Simulation summary

Calculations on tetragonal CsLiCdS₂ [I-4m2, tetragonal] with PBEsol yield a volume of 24.9 Å³/atom.
With LDA, we obtain for tetragonal Ag₂HgGeTe₄ [I-4, tetragonal] a volume of 30.4 Å³/atom.
With mBEEF, we obtain for orthorhombic RuPtAl₂ [Pmmm, orthorhombic] a volume of 13.4 Å³/atom.
Calculations on tetragonal SrBrI [P4/nmm, tetragonal] with LDA yield a volume of 31.9 Å³/atom.
With r2SCAN, we obtain for monoclinic YSc₃In₂N₆ [P2/m, monoclinic] a volume of 12.4 Å³/atom.
With vdW-DF3-opt2, we obtain for triclinic NbS₂IBr [P-1, triclinic] a volume of 26.3 Å³/atom.
With TM, we obtain for hexagonal barium bromide (-1.5% uniaxial strain parallel to [1-100]) a volume of 33.1 Å³/atom. When unstrained BaBr2 (Pnma) is measured, the volume is 33.90 Å³/atom (diffraction).
Calculations on cubic Sc₃SiC [Pm-3m, cubic] with LDA yield a volume of 16.4 Å³/atom.
Calculations on orthorhombic Sn₂Mg₂S₃Se [Pmm2, orthorhombic] with r²SCAN+SOC yield a volume of 28.8 Å³/atom.
Calculations on cubic NbIr₃ [Pm-3m, cubic] with PET-OMat-S (machine-learned potential) yield a volume of 15.2 Å³/atom. In the lab, it shows a volume of 14.72 Å³/atom (diffraction).
With HSE06, we obtain for tetragonal NaBaAgGeSe₄ [I-4, tetragonal] a volume of 28.0 Å³/atom.
Calculations on monoclinic BiSb₃SeTe₅ [Pm, monoclinic] with HSE06+D3(BJ) yield a volume of 30.0 Å³/atom.